First-principles data

At the GFN1-xTB (tight binding) level, Al3As3BiGa [R3m] shows a volume of 25.8 Å³ per atom.
Measurements on unstrained Si2N2O (Cmc21) find a volume of 11.81 Å³/atom (diffraction). According to r2SCAN, Si2N2O [Cmc21] (-1.6% biaxial strain in the (001) plane) has a volume of 11.5 Å³ per atom.
At the r2SCAN level, SrNi2Mn2O8 (strontium nickel manganese oxide) [R-3] shows a net magnetic moment μ of 0.00 μ_B/atom.
According to PBEsol, As2Cl12Cs4Mg [R-3m] (under biaxial strain of +0.5% in the (10-10) plane) (remark: doubtful) has an electron effective mass m* of 0.54 m₀.
According to PBEsol, Sc2CO [P-6m2] has an electronic density of states near the Fermi level (within about 0.2 eV) of 0.080 states/eV per atom.
At the PBE level, ZrPtGe2 (zirconium platinum germanide) [Pmn21] (under +1.5% shear between [010] and [100]) shows an electronic density of states near the Fermi level (within about 0.2 eV) of 0.409 states/eV per atom, an E(ε) − E(0) of 0.739 meV per atom and a shear component of the stress tensor of 0.867 GPa.
At the LDA level, intermetallic FeNi2Zn [Pmmm] shows a net magnetic moment μ of 0.88 μ_B/atom.
Experimentally, unstrained NiO (Fm-3m) has a volume of 9.12 Å³/atom (diffraction). According to PBEsol, NiO (nickel oxide) [R-3m] (under biaxial strain of +2% in the (0001) plane) has a volume of 8.9 Å³ per atom.
As measured, SnO2 (tetragonal, P42/mnm) has a band gap of 3.6 eV. According to rVV10, SnO2 (tin oxide) [I-42d] (remark: doubtful: it relaxed to a cell whose proportions differ from the given one's by over 8%) has a calculated lowest direct bandgap of 1.878 eV.
According to MACE-MPA-0 (machine-learned potential), CNNb2 [Pmmm] ([010] axis strained by +2.25%, remaining dimensions unchanged) has an E(ε) − E(0) of 6.890 meV per atom and an axial stress under uniaxial loading (tensile positive) of 8.414 GPa.
At the PBEsol level, PdNiGe2 (palladium nickel germanide) [P21/m] shows an electronic density of states near the Fermi level (within about 0.2 eV) of 0.320 states/eV per atom.
At the LDA level, Ge2Si [Imm2] shows a calculated VBM–CBM gap of 0.47 eV.
At the PBEsol level, ordered Na0.5Li0.5AlO2 [C2/m] (under +3.6% shear between [001] and [010]) shows an E(ε) − E(0) of 4.835 meV per atom and a shear component of the stress tensor of 4.862 GPa.
When AuCu3 (Pm-3m) is measured, the C11 is 190.7 GPa (fcc, single crystal, ordered) and the C12 is 135 GPa (L1_2, single crystal, 298 K). When AuCu3 (fcc, Fm-3m) is measured, the Young's modulus is 114.74 GPa (polycrystal). According to PBEsol, L12 AuCu3 [Pm-3m] has an electronic density of states near the Fermi level (within about 0.2 eV) of 0.292 states/eV per atom, a Fermi-surface average of vF of 8.536 10⁵ m/s, a G_VRH of 56.26 GPa, a Young's modulus (Voigt–Reuss–Hill average) of 152.1 GPa, an elastic modulus C11 of 215.3 GPa and an elastic modulus C12 of 148.9 GPa.
At the PET-OMAD-S (machine-learned potential) level, ordered CdS0.5Se0.5 [Cm] shows a volume of 26.4 Å³ per atom.
According to GFN1-xTB (tight binding), wurtzite Si0.5Ge0.5 (-1.2% axial strain in the [0001] direction) has a lowest optical-branch frequency at the BZ center (negative for an imaginary mode) of 60.57 cm⁻¹.
At the LDA level, NbWMo2S8 (niobium tungsten molybdenum sulfide) [P-6m2] (remark: doubtful) shows an electronic density of states near the Fermi level (within about 0.4 eV) of 0.187 states/eV per atom.
At the PBE+D3(BJ) level, ordered In0.5Ga0.5S0.25Se0.75 [P3m1] (under biaxial strain of +1% in the (0001) plane) shows a calculated lowest direct bandgap of 0.401 eV.
At the PBE level, ordered MgS0.6Se0.4 [R3m] shows an orientationally averaged effective hole mass (harmonic average) of 0.745 m₀.
According to PBEsol+U, ordered Mg0.8Zn0.2Se [I4/m] has a calculated VBM–CBM gap of 1.02 eV.
At the RPBE level, MoNbS4 (molybdenum niobium sulfide) [P-6m2] (under biaxial strain of -1.2% in the (0001) plane) shows an electronic density of states near the Fermi level (within about 0.2 eV) of 0.416 states/eV per atom.
At the revPBE level, ordered Mg0.25Cd0.75S0.5Se0.5 [P3m1] shows an electron effective mass m* of 0.13 m₀.
Experimentally, La2NiTiO6 (P21/c) has an ordered moment of 2.05 μB (for Ni, 1.5 K, neutron powder diffraction). According to PBEsol, La2NiTiO6 (lanthanum nickel titanium oxide) [P4/mmm] (remark: doubtful) has a highest spin moment of any atom of 0.485 μB.
At the PET-MAD-S 1.6 (machine-learned potential) level, C2SiV [P3m1] shows a volume of 10.9 Å³ per atom.